First-principles data

According to PET-OMAD-S (machine-learned potential), the strontium magnesium lead sulfide Sr2MgPbS4 (space group P2/m, #10) has a lowest optical phonon at the zone centre (negative if imaginary) of 61.07 cm⁻¹.

According to GFN1-xTB (tight binding), the vanadium titanium carbide VTi3C4 (space group I4/mmm, #139) has a volume of 9.3 Å³ per atom.

At the r2SCAN meta-GGA level, Ag2CdGeS4 (space group I-42m, #121) (uniaxial strain ε = +1% along [100]) shows a lowest optical phonon at the zone centre (negative if imaginary) of 34.53 cm⁻¹.

According to DFT (PBEsol), NbCu2 intermetallic (space group Immm, #71) (at the lattice parameters of NbNi2) has a mean distance to the nearest neighbour of 2.533 Å and a mean distance from the Cu site to its 12 nearest neighbours of 2.612 Å.

At the r2SCAN meta-GGA level, Al2In2NAsSb2 (space group Fmm2, #42) shows an energy of formation of -0.26 eV per atom.

At the HSE06 hybrid DFT level, GaAl3PN3 (space group Pm, #6) (remark: doubtful: it includes the strain energy of another functional's geometry) shows an energy of formation of -0.94 eV per atom.

At the SOGGA level, AgIn2Sn2 intermetallic (space group Fmm2, #42) shows a density of states within about 0.4 eV of the Fermi level of 0.441 states/eV per atom.

At the vdW-DF-cx level, the calcium platinum oxide Ca2PtO4 (space group Pbam, #55) shows an energy of formation of -2.36 eV per atom.

At the r2SCAN meta-GGA level, PbZnSeTe (space group Cc, #9) shows a long-wavelength refractive index (mean over directions) of 3.162.

At the DFT (PBEsol) level, SrAlInSnO6 (space group R3, #146) shows a static permittivity of 9.7.

At the optPBE-vdW level, ordered InP0.25As0.25Sb0.5 (space group Pmm2, #25) (biaxially strained by +1% in the (001) plane) shows a volume of 32.8 Å³ per atom.

According to MS0, the thallium indium palladium fluoride TlInPd2F6 (space group Fm-3m, #225) has a volume of 15.8 Å³ per atom.

According to r2SCAN meta-GGA, In6N2P2SbAs (space group P1, #1) has a lattice constant a of 6.973 Å, a lattice constant b of 6.976 Å, a lattice constant c of 7.052 Å, a density of 5.746 g/cm³ and a mean distance to the nearest neighbour of 2.336 Å.

According to r2SCAN+D4, Zn2CdTeO6 (space group R3, #146) has a lowest optical phonon at the zone centre (negative if imaginary) of 95.84 cm⁻¹, a mean electronic relative permittivity of 4.236 and a long-wavelength refractive index (mean over directions) of 2.058.

At the HSE06 hybrid DFT level, tetragonal diiron boride (under an applied pressure of 8 GPa) shows a density of states within about 0.2 eV of the Fermi level of 0.234 states/eV per atom, a spin polarisation near the Fermi level of 0.17 % and a largest spin moment on one atom of 2.784 μB. Experimentally, Fe2B (tetragonal CuAl2-type, I4/mcm) at ambient pressure has an ordered moment of 1.9 μB (for Fe).

According to HSE06+D3(BJ), In3Ga5Se5S3 (space group P3m1) has an energy of formation of -0.67 eV per atom.

At the r2SCAN meta-GGA level, the aluminum indium tin oxide Al2In2SnO8 (space group C2/m, #12) shows a volume of 12.7 Å³ per atom.

At the HSE06 hybrid DFT level, FePd2Cu intermetallic (space group P4/mmm, #123) (uniaxial strain ε = -1.5% along [001]) (remark: doubtful: the cells may be in different spin or electronic states, so their differences needn't come from the stated change) shows a volume of 14.0 Å³ per atom.

At the DFT (PBEsol) level, iron(III) tantalate (space group I-4m2, #119) (biaxially strained by -1.2% in the (001) plane) shows a calculated band gap of 0.93 eV.

At the r2SCAN meta-GGA level, Al5As2Sb3 (space group Imm2) shows a lattice constant a of 4.228 Å, a lattice constant b of 21.19 Å, a lattice constant c of 5.955 Å, a density of 4.047 g/cm³ and a mean distance to the nearest neighbour of 2.541 Å.

According to r2SCAN+D3(BJ), N2SeS2O2 (space group C2/c) (at 1.5 GPa) has a volume of 16.2 Å³ per atom.

According to DFT-LDA, Na2PbSnCl6 (space group R3) has a mean electron mass of 1.01 electron masses.

According to DFT (PBEsol), Al7P4Sb3 (space group R3m, #160) has an elastic constant C44 of 30.95 GPa, a Poisson's ratio (Hill average) of 0.274, a Vickers hardness (empirical estimate) of 5.486 GPa, a longitudinal speed of sound in a polycrystal of 5.896 km/s, a transverse speed of sound in a polycrystal of 3.288 km/s and an elastic Debye temperature of 378.2 K.

According to SevenNet-l3i5 (machine-learned potential), the palladium silicide Pd3Si2 (space group R-3m, #166) has an elastic constant C44 of 34.54 GPa, a Poisson's ratio (Hill average) of 0.400, a longitudinal speed of sound in a polycrystal of 4.441 km/s, a transverse speed of sound in a polycrystal of 1.813 km/s and an elastic Debye temperature of 248.8 K.

According to MS-PBEl, Ta2Si3C4Ge (space group I-4m2) has a volume of 13.7 Å³ per atom.

At the DFT-LDA level, bcc rhodium metal shows a net moment of 0.00 μB per atom.

According to r2SCAN meta-GGA, Ca4N2HI (space group R-3m, #166) has a volume of 19.3 Å³ per atom.

At the MS0 level, Mn4HgSeTe4 (space group I-4, #82) (remark: not the ground state) shows a largest spin moment on one atom of 4.495 μB.

At the SevenNet-0 (machine-learned potential) level, MgLu2SiO6 (space group I4/m, #87) (remark: without LO-TO splitting) shows a top optical phonon of 826 cm⁻¹.

According to DFT (PBEsol), ordered Cs0.5Na0.5GeF3 (space group Pm, #6) has a bulk modulus of 8 GPa.

According to DFT (PBEsol), the hafnium molybdenum gallium carbide HfMoGaC (space group P-3m1, #164) has a volume of 14.4 Å³ per atom.

At the DFT (PBEsol) level, MoNi2 intermetallic (space group Cmcm, #63) (remark: without LO-TO splitting) shows a top optical phonon of 283 cm⁻¹.